DFT results

Q: What does DFT (LDA) give for Al1 N3 Sc2 in C2/m?
A: The computed band gap is 0.3 eV.

Task: estimate the DFT-PBEsol result for HfTi3O8 in P2 (+2% uniaxial strain along [001]).
Answer: computed band gap 2.7 eV

Q: What does GFN1-xTB (tight binding) give for C6 Nb1 Si5 in P3m1 (biaxial ε∥ = +1.6%, (0001) plane)?
A: The computed band gap is 0.0 eV.

Q: What does hybrid DFT (HSE06) give for HgCdSe2 in P3m1 (at 3 GPa)?
A: The computed band gap is 0.3 eV.

Q: What does HSEsol give for S5 Ta1 V1 in P2/m?
A: The computed band gap is 0.0 eV.

Q: What does DFT-PBEsol give for BaBeTe2 in P3m1?
A: The computed band gap is 0.8 eV.

Q: What does DFT-PBEsol give for Mg1 O6 Sn2 Zn1 in R3 (biaxial ε∥ = -0.75%, (0001) plane)?
A: The computed band gap is 2.0 eV.

Task: estimate the DFT-PBEsol result for BaSr2Ta3O9 in Cmmm.
Answer: computed band gap 0.0 eV

Task: estimate the LAK result for As2 Ga4 P1 Sb1 in P-42m (biaxial ε∥ = +1%, (001) plane).
Answer: computed band gap 0.6 eV

Q: What does rSCAN give for Cs2 F3 Rb1 in I4/mmm ((110) plane strained biaxially by +2.4%, remaining dimensions unchanged)?
A: The computed band gap is 5.5 eV.

Task: estimate the HSE06@PBE result for In2Si2O7 in C2/m (-1.5% biaxial strain in the (100) plane).
Answer: computed band gap 4.9 eV

Q: What does GW (G0W0@PBE) give for Ga2 In2 S1 Se3 in P3m1 (biaxial ε∥ = +2%, (0001) plane) (remark: doubtful: the step to a band edge, which was taken from another method's bands, may not hold here)?
A: The computed band gap is 0.2 eV.

Q: What does HSE06@PBE give for rock-salt SrS in Fm-3m (under 1.5 GPa)?
A: The computed band gap is 3.5 eV.
When SrS (Fm-3m) at ambient pressure is measured, the band gap is 4.32 eV (an indirect gap, at an unstated temperature).

Q: What does DFT-PBEsol give for Al1 Co1 Cu1 Ti1 in P4mm ((001) plane strained biaxially by +1.6%, remaining dimensions unchanged)?
A: The computed band gap is 0.0 eV.

Q: What does HSE06@PBE give for N8 Si1 Zr5 in R-3m (under 10 GPa)?
A: The computed band gap is 1.9 eV.

Q: What does DFT-PBEsol give for D023 Pd3In?
A: The computed band gap is 0.0 eV.

Task: estimate the DFT-PBEsol result for TiNi2Zn in Fm-3m.
Answer: computed band gap 0.0 eV

Q: What does HSEsol give for Al1 As2 Ga2 Sb1 in P3m1 (uniaxial ε_[11-20] = -3%, ε⊥ = 0) (remark: doubtful: the step to a band edge, which was taken from another method's bands, may not hold here)?
A: The computed band gap is 0.0 eV.

Task: estimate the GW (G0W0@LDA) result for N2 Si1 Zn1 in P3m1 (+1% [0001] uniaxial strain).
Answer: computed band gap 2.0 eV

Q: What does HSE06+D3(BJ) give for Te1 Zn1 in F-43m?
A: The computed band gap is 2.3 eV.
When it is measured, the band gap is 2.26 eV (cubic, 300 K).

Task: estimate the DFT-PBEsol result for BSbO4 in I41/amd.
Answer: computed band gap 1.5 eV

Task: estimate the revTPSS result for Ge1 Nb1 Si1 W1 in Pmm2.
Answer: computed band gap 0.0 eV

Task: estimate the WC result for As2 Ga1 In2 P1 in P3m1 (uniaxial ε_[0001] = +3%, ε⊥ = 0).
Answer: computed band gap 0.0 eV

Task: estimate the DFT-PBEsol result for Ta3 Ti1 in Cmmm.
Answer: computed band gap 0.0 eV